Calculated properties

BiSbSe4 (space group P-6m2, #187)
functional: SCAN
D(E) averaged from about 0.2 eV below to about 0.2 eV above EF: 0.651 states/eV per atom

ScNiO3 (space group P4mm)
functional: PBE+D2
D(E) averaged from about 0.2 eV below to about 0.2 eV above EF: 0.292 states/eV per atom

Ti4V2CN (space group P-3m1, #164)
functional: DFT-LDA
D(E) averaged from about 0.2 eV below to about 0.2 eV above EF: 1.115 states/eV per atom

HfZrCN (space group P3m1, #156), +2.4% uniaxial strain along [1-100]
functional: r2SCAN meta-GGA
D(E) averaged from about 0.2 eV below to about 0.2 eV above EF: 0.294 states/eV per atom
mean Fermi speed: 5.419 10⁵ m/s
E(ε) − E(0): 8.989 meV/atom
uniaxial tensile stress (negative in compression): 9.755 GPa

PdCr2RuP4 (space group P-3m1, #164), +2.4% biaxial strain in the (0001) plane
functional: DFT (PBE)
D(E) averaged from about 0.2 eV below to about 0.2 eV above EF: 0.564 states/eV per atom
E(ε) − E(0): 9.820 meV/atom
average in-plane stress (σxx + σyy)/2 (tensile > 0): 5.203 GPa

Ag6ZnSi (space group Pmm2)
functional: WC
D(E) averaged from about 0.2 eV below to about 0.2 eV above EF: 0.242 states/eV per atom

AuGaSe2 (space group P3m1), at 3 GPa
functional: r2SCAN meta-GGA
D(E) averaged from about 0.2 eV below to about 0.2 eV above EF: 0.257 states/eV per atom

TiMoSi4 (space group Amm2, #38)
functional: LAK
D(E) averaged from about 0.2 eV below to about 0.2 eV above EF: 0.515 states/eV per atom

SrHfP2 (space group R-3m, #166), at 1.5 GPa
functional: DFT (PBEsol)
D(E) averaged from about 0.2 eV below to about 0.2 eV above EF: 0.156 states/eV per atom
mean Fermi speed: 6.097 10⁵ m/s

Ni2Cu3 (space group C2/m, #12), -2% biaxial strain in the (001) plane
functional: DFT (PBE)
remark: doubtful
D(E) averaged from about 0.2 eV below to about 0.2 eV above EF: 0.748 states/eV per atom

Sr2TiRuO6 (space group I4/m, #87), -1.2% biaxial strain in the (001) plane
functional: DFT (PBE)
D(E) averaged from about 0.2 eV below to about 0.2 eV above EF: 0.235 states/eV per atom
electron spin polarization in an energy window around EF: -88.53 %
largest local magnetic moment (spin contribution): 1.056 μB
E(ε) − E(0): 3.722 meV/atom
average in-plane stress (σxx + σyy)/2 (tensile > 0): -3.837 GPa

Ta2VC3 (space group P-6, #174), on the lattice of Ta2VN3
functional: DFT-LDA
D(E) averaged from about 0.2 eV below to about 0.2 eV above EF: 0.628 states/eV per atom

hexagonal close-packed magnesium, -2% biaxial strain in the (0001) plane
functional: DFT (PBEsol)
D(E) averaged from about 0.2 eV below to about 0.2 eV above EF: 0.406 states/eV per atom
mean Fermi speed: 9.766 10⁵ m/s
average in-plane stress (σxx + σyy)/2 (tensile > 0): -1.762 GPa

SrCaFeNbO6 (space group F-43m, #216)
functional: revPBE
D(E) averaged from about 0.2 eV below to about 0.2 eV above EF: 0.423 states/eV per atom
electron spin polarization in an energy window around EF: -99.38 %
largest local magnetic moment (spin contribution): 0.879 μB

Hg4As2S (space group P4/mmm, #123)
functional: DFT (PBE)
D(E) averaged from about 0.2 eV below to about 0.2 eV above EF: 0.467 states/eV per atom

HfNbCN (space group P4/mmm), +0.5% biaxial strain in the (001) plane
functional: DFT (PBE)
D(E) averaged from about 0.2 eV below to about 0.2 eV above EF: 0.367 states/eV per atom
mean Fermi speed: 7.691 10⁵ m/s
E(ε) − E(0): 1.072 meV/atom
average in-plane stress (σxx + σyy)/2 (tensile > 0): 3.326 GPa

ZrMoCS (space group P-6m2), on the lattice of TiMoCS
functional: DFT (PBE)
D(E) averaged from about 0.2 eV below to about 0.2 eV above EF: 0.435 states/eV per atom

Pt3PdGe4 (space group Pm, #6), -1% uniaxial strain along [010]
functional: r2SCAN meta-GGA
D(E) averaged from about 0.2 eV below to about 0.2 eV above EF: 0.244 states/eV per atom
E(ε) − E(0): 0.687 meV/atom
uniaxial tensile stress (negative in compression): -1.336 GPa

B2 TiAu
functional: DFT (PBEsol)
D(E) averaged from about 0.2 eV below to about 0.2 eV above EF: 1.419 states/eV per atom
electron spin polarization in an energy window around EF: 24.59 %
largest local magnetic moment (spin contribution): 0.515 μB
expt.: TiAu (Pmma): ordered moment 0.15 μB (for Ti, at 2 K, by neutron diffraction, on a polycrystal)

PNbS4 (space group P-6m2, #187)
functional: DFT (PBE)
D(E) averaged from about 0.2 eV below to about 0.2 eV above EF: 0.612 states/eV per atom

TiTeSe (space group P3m1, #156)
functional: rev-vdW-DF2
D(E) averaged from about 0.2 eV below to about 0.2 eV above EF: 0.410 states/eV per atom
mean Fermi speed: 3.494 10⁵ m/s

WO2 (space group P42/mnm), on the lattice of GeO2
functional: r²SCAN+rVV10
D(E) averaged from about 0.2 eV below to about 0.2 eV above EF: 0.508 states/eV per atom

LiZn (space group R-3m, #166)
functional: DFT (PBE)
D(E) averaged from about 0.2 eV below to about 0.2 eV above EF: 0.315 states/eV per atom
mean Fermi speed: 10.18 10⁵ m/s
total-energy difference E − E_Fd-3m: 116.5 meV/atom

RuNiGe2 (space group P4/mmm), +3% biaxial strain in the (001) plane, other dimensions held
functional: MS2
D(E) averaged from about 0.2 eV below to about 0.2 eV above EF: 0.598 states/eV per atom